{"compound": "TaInAg₂O₅", "space_group": "P4mm", "system": "at p = 10 GPa", "method": "DFT (PBE)", "density of states within about 0.2 eV of the Fermi energy [states/eV per atom]": 0.073}
{"compound": "MgKF₃", "space_group": "Pm-3m", "system": "using the KMnF₃ cell parameters", "method": "DFT (PBE)", "nearest-neighbor distance averaged over all atoms [angstrom]": 2.293, "avg. NN distance at the Mg site (6 neighbors) [angstrom]": 2.117}
{"compound": "α-cristobalite SiO₂", "system": "under uniaxial strain of -0.5% in the [001] direction", "experimental value": "unstrained SiO2 (P41212): highest zone-centre phonon = 1196 cm⁻¹ (powder, infrared spectroscopy)", "method": "SevenNet-0 (machine-learned potential)", "remark": "without LO-TO splitting", "highest optical phonon frequency at Γ [cm^-1]": 1165}
{"compound": "InBNP", "space_group": "P3m1", "system": "biaxial ε∥ = -2.4%, (0001) plane", "method": "hybrid DFT (HSE06)", "calculated VBM–CBM gap [eV]": 0.59}
{"compound": "SrCa2F6", "space_group": "I4/mmm", "method": "DFT-LDA", "Voigt–Reuss–Hill shear modulus [GPa]": 45.19, "Young's modulus E in the Hill approximation [GPa]": 118.0, "elastic modulus C11 [GPa]": 157.6, "elastic modulus C12 [GPa]": 78.21, "elastic modulus C13 [GPa]": 65.05}
{"compound": "RbSO2F", "space_group": "P21/m", "method": "DFT-LDA", "harmonic mean of the directional hole effective masses [m_0]": 3.679}
{"compound": "B2 W₀.₅Mo₀.₅", "system": "biaxial ε∥ = -0.75%, (001) plane", "method": "PET-MAD-S 1.6 (machine-learned potential)", "cell volume per atom [A^3/atom]": 15.8}
{"compound": "Sr4PtO6", "space_group": "R-3c", "system": "+2% uniaxial strain along [1-100]", "method": "DFT (PBEsol)", "strain energy [meV per atom]": 1.987, "σ (uniaxial, tension positive) [GPa]": 2.303}